## RbMg4P2Bi (P4/mmm)
r2SCAN meta-GGA results
frequency of the lowest Γ-point optical mode (negative values denote imaginary frequencies): 24.40 cm⁻¹
isotropic average of the lattice thermal conductivity tensor at 300 K: 1.457 W m⁻¹ K⁻¹
κL (⊥ c, 300 K): 1.992 W m⁻¹ K⁻¹
c-axis κ_lat at 300 K: 0.386 W m⁻¹ K⁻¹
Tr(κL)/3 at 300 K with zero isotopic mass variance: 1.500 W m⁻¹ K⁻¹

## Cl (Fmmm), under 2 GPa
rev-vdW-DF2 results
frequency of the lowest Γ-point optical mode (negative values denote imaginary frequencies): -49.04 cm⁻¹

## Mo2WHfS8 (C2)
r²SCAN+rVV10 results
frequency of the lowest Γ-point optical mode (negative values denote imaginary frequencies): 101.2 cm⁻¹

## L21 MnCo2Sb, under 3 GPa
CHGNet 0.3.0 (machine-learned potential) results
frequency of the lowest Γ-point optical mode (negative values denote imaginary frequencies): 79.38 cm⁻¹

## In2Au2Sb (P-3m1)
MACE-MPA-0 (machine-learned potential) results
frequency of the lowest Γ-point optical mode (negative values denote imaginary frequencies): 44.15 cm⁻¹

## LuRbTe2 (R-3m), at the lattice parameters of CsLuTe2
DFT (PBEsol) results
frequency of the lowest Γ-point optical mode (negative values denote imaginary frequencies): 51.63 cm⁻¹
mean high-frequency relative permittivity: 6.733
isotropically averaged refractive index n(λ → ∞): 2.595
signed birefringence (nε − nω): -0.419

## Sn3Ag2Ca (P6/mmm)
MACE-MPA-0 (machine-learned potential) results
frequency of the lowest Γ-point optical mode (negative values denote imaginary frequencies): -42.80 cm⁻¹

## Ga4NP2Sb (R3m)
r2SCAN meta-GGA results
frequency of the lowest Γ-point optical mode (negative values denote imaginary frequencies): 45.23 cm⁻¹

## SnGe7Si4 (P1), +1.6% biaxial strain in the (001) plane, other dimensions held
DFT (PBEsol) results
frequency of the lowest Γ-point optical mode (negative values denote imaginary frequencies): 61.58 cm⁻¹

## AlCuNiNb (F-43m), at the lattice parameters of ZrNiCuAl
DFT (PBEsol) results
remark: doubtful: differences from other cells or methods may come from unequal k-meshes, smearings or other settings
frequency of the lowest Γ-point optical mode (negative values denote imaginary frequencies): 114.9 cm⁻¹

## GaAu (P-6m2)
PET-OMat-S (machine-learned potential) results
frequency of the lowest Γ-point optical mode (negative values denote imaginary frequencies): 97.34 cm⁻¹

## orthorhombic V2O5 (Pmmn), (100)-plane biaxial strain: -3%
DFT (PBEsol) results
frequency of the lowest Γ-point optical mode (negative values denote imaginary frequencies): 53.17 cm⁻¹
mean high-frequency relative permittivity: 5.743
isotropically averaged refractive index n(λ → ∞): 2.396
experimental value: unstrained V2O5 (Pmmn): electronic permittivity 4, refractive index 2.42

## NiPd3Fe2 (C2/m)
r2SCAN meta-GGA results
frequency of the lowest Γ-point optical mode (negative values denote imaginary frequencies): 98.29 cm⁻¹

## PdV (Pmma), under uniaxial strain of -0.75% in the [100] direction
MACE-MPA-0 (machine-learned potential) results
frequency of the lowest Γ-point optical mode (negative values denote imaginary frequencies): 66.16 cm⁻¹

## AuNbTiZr (P4mm)
DFT (PBEsol) results
frequency of the lowest Γ-point optical mode (negative values denote imaginary frequencies): 107.0 cm⁻¹

## Al4NPAs2 (Amm2)
PET-MAD-S 1.6 (machine-learned potential) results
frequency of the lowest Γ-point optical mode (negative values denote imaginary frequencies): 91.72 cm⁻¹

## CuCNTe (R3m)
DFT (PBEsol) results
frequency of the lowest Γ-point optical mode (negative values denote imaginary frequencies): 114.3 cm⁻¹
mean high-frequency relative permittivity: 5.466
isotropically averaged refractive index n(λ → ∞): 2.338

## wurtzite HgSe
DFT (PBEsol) results
frequency of the lowest Γ-point optical mode (negative values denote imaginary frequencies): 20.30 cm⁻¹

## MgScY2 (P4mm)
HSE06 hybrid DFT results
frequency of the lowest Γ-point optical mode (negative values denote imaginary frequencies): 95.91 cm⁻¹

## Al2ZnO4 spinel (Fd-3m), -2.25% [111] uniaxial strain, lateral dimensions fixed
r2SCAN meta-GGA results
frequency of the lowest Γ-point optical mode (negative values denote imaginary frequencies): 196.7 cm⁻¹
mean high-frequency relative permittivity: 3.205
isotropically averaged refractive index n(λ → ∞): 1.790
signed birefringence (nε − nω): -0.012
experimental value: unstrained Al2ZnO4 (Fd-3m): refractive index 1.805 (at 589 nm)

## Mo2Ti2S5Se3 (P3m1), [11-20]–[1-100] shear strain: +2.25%
r²SCAN+D3(BJ) results
frequency of the lowest Γ-point optical mode (negative values denote imaginary frequencies): 16.46 cm⁻¹

## YFI2 (P6_3/mmc), (11-20)-plane biaxial strain: -3%
HSE06+D3 results
frequency of the lowest Γ-point optical mode (negative values denote imaginary frequencies): 14.37 cm⁻¹

## Sc2SeTe2 (R-3m), [1-100]–[11-20] shear strain: +2.25%
DFT-LDA results
frequency of the lowest Γ-point optical mode (negative values denote imaginary frequencies): 58.56 cm⁻¹

## PdMn2Hf3 (P4/mmm)
r2SCAN meta-GGA results
frequency of the lowest Γ-point optical mode (negative values denote imaginary frequencies): 64.42 cm⁻¹